DFT results

Measurements on unstrained GeBi2Te4 (R-3m) find a volume of 29.61 Å³/atom (diffraction). According to GFN1-xTB (tight binding), GeBi2Te4 (R-3m) (-1% biaxial strain in the (10-10) plane) has a cell volume per atom of 28.0 Å³/atom.
According to HSE06+D3(BJ), Ti3S4Te2 (P-3m1) (lattice fixed to that of Hf3S4Te2) has a calculated band gap of 0.00 eV.
According to r2SCAN, Ir4HgGa3 (P4/mmm) has an electronic density of states near the Fermi level (within about 0.2 eV) of 0.377 states/eV per atom.
At the HSE06 level, Y2MnS4 (Fd-3m) (+3% uniaxial deformation along [001]) shows a calculated band gap of 1.94 eV.
According to HLE16, Hg3Zn4Te7 (R3m) (R3m ordering, 43% unlike pairs) has a calculated min. direct gap of 0.756 eV.
According to PET-MAD-S 1.6 (machine-learned potential), IrPd2 (I4/mmm) (under 4 GPa) has a cell volume per atom of 14.3 Å³/atom.
At the LDA level, Al7As4Sb3 (R3) (+0.8% uniaxial deformation along [0001]) shows a hole effective mass (harmonic mean over directions) of 0.210 m_0.
According to HSE06, ordered Co2HfSi1.5Ge0.5 (Amm2) has an enthalpy of formation of -0.53 eV per atom.